Simulation summary

perovskite SmScO$_{3}$ / HSE06 (remark: 4f levels left out) / calculated E$_{g}$ (direct): 6.25 eV; vs observed: SmScO3 (Pnma): band gap = 5.55 eV (film, ellipsometry)
Y$_{5}$AsSe$_{4}$ (010) surface in Immm, orthorhombic / r²SCAN / r2SCAN-calculated energy of nondissociative adsorption of H$_{2}$: -0.17 eV
SrPt2Zn4 in P42/mnm / r²SCAN / total magnetic moment per atom: 0.00 Bohr magnetons per atom
LaOS in Cmce, orthorhombic / r²SCAN / calculated band gap: 1.83 eV; vs observed: band gap = 2.56 eV (powder, diffuse reflectance)
Sc3Bi2Se in Fddd, (103) surface / r2SCAN+rVV10 / surface energy σ: 0.60 J/m^2
Ta$_{3}$Fe$_{3}$AlSi$_{5}$ (110) surface in Immm, orthorhombic / r²SCAN / surface energy σ: 2.12 J/m^2
Ca3Ni4Ge4 in Immm / r²SCAN / formation energy per atom: -0.55 eV/atom
TlNd$_{4}$Te$_{3}$ in I4/mmm, tetragonal / r2SCAN+rVV10 (remark: 4f moments left out) / total magnetic moment per atom: 0.00 Bohr magnetons per atom